Formula, Symmetry, Case, observed, Method, Remark, Result
hexagonal SnSSe, "P6_3mc, No. 186", "sheet, layer count 2", -, PBE+D3(BJ), -, computed smallest direct gap 1.196 eV
Zn5SeTe4, I-4, "(100) surface, 18.9 Å film", -, DFT (PBEsol), -, computed smallest direct gap 1.162 eV
MgZn3Te4, Pmm2, "Sb substituting for Zn (site 2 of 2), 1 in 12", "undoped MgZn3Te4 (alloy, F-43m): band gap 2.4 eV (UV-vis-NIR transmittance)", r2SCAN+rVV10, -, computed widest gap near the Fermi level 0.550 eV; computed gap between filled and empty levels 0.550 eV
GeIn2Te4, -, sheet, -, DFT (PBEsol), -, work function 5.16 eV
triclinic ordered Ta0.5Nb2.5CN2, "P1, No. 1", "neutral niobium vacancy (VNb) (site 3 of 5), 24-atom host supercell", -, DFT (PBEsol), -, density of states within about 0.4 eV of the Fermi level 0.348 states/eV per atom
cubic ordered CuBr0.25Cl0.75, "P-43m, No. 215", -, -, DFT (PBEsol), -, formation energy -0.39 eV per atom
wurtzite BeO, "P6_3mc, No. 186", "neutral oxygen self-interstitial (O_i), 36-atom supercell at +2.4% equibiaxial strain parallel to (0001), Be-rich growth conditions", -, PW91, doubtful: it includes the strain energy of another functional's geometry, formation energy 8.86 eV
monoclinic VMoNi4(110) surface, "C2/m, No. 12", 7.4-Å-thick slab, -, PET-OMat-S (machine-learned potential), -, surface energy 2.87 J/m²
rhombohedral K3Au3Sb2, "R-3m, No. 166", -, -, PBE+D3, -, computed widest gap near the Fermi level 0.961 eV; computed gap between filled and empty levels 0.961 eV
trigonal LiNiSSe(11-20) surface, "P3m1, No. 156", 6.9-Å-thick slab, -, PET-OMat-S (machine-learned potential), -, surface energy 0.56 J/m²
trigonal ordered Ga0.5Al0.5As, "P3m1, No. 156", "neutral arsenic vacancy (VAs) (site 2 of 6), 48-atom host supercell", -, DFT (PBEsol), "doubtful: the moment doesn't fit the electron count, so bands are partly filled on this k-mesh", net spin moment of the cell 0.778 μB; largest spin moment on one atom 0.048 μB
pyrite-type CuS2, -, "selenium replacing sulfur (SeS), Se doping level: 12.5%", -, optB88-vdW, -, density of states within about 0.4 eV of the Fermi level 0.557 states/eV per atom